DFT results

| Compound | Symmetry | Case | Functional | Remark | Result | experimental value |
|---|---|---|---|---|---|---|
| tetragonal KSr2SbO | P4/mmm | - | HSE06 | - | calculated minimum direct band gap 1.141 eV; hole eff. mass (directional harmonic avg.) 0.296 mₑ | - |
| InBiO4 | P2/c | +1.5% biaxial strain in the (001) plane | M11 | doubtful | calculated minimum direct band gap 6.284 eV | - |
| Na2CdZnF6 | Fm-3m | - | r²SCAN | - | calculated minimum direct band gap 3.444 eV | - |
| tetragonal Na5PS | P4/mmm | - | GW (G₀W₀@r²SCAN) | - | calculated minimum direct band gap 2.033 eV | - |
| tetragonal NaLiAg2HfS4 | P-42m | - | rev-vdW-DF2 | - | calculated minimum direct band gap 2.339 eV | - |
| trigonal ZnCd5S2Te4 | P3m1 | - | HSE06 | - | calculated minimum direct band gap 1.055 eV | - |
| rhombohedral ordered ZnS0.2Se0.8 | R3m | -1.2% biaxial strain in the (11-20) plane | HSE06 | - | calculated minimum direct band gap 2.559 eV | ZnS0.2Se0.8 (P63mc): band gap 2.84 eV (nanostructure, UV-vis absorption edge) |
| tetragonal In2GaF5 | I4mm | +2% uniaxial strain along [110] | HSE06 | - | calculated minimum direct band gap 3.503 eV | - |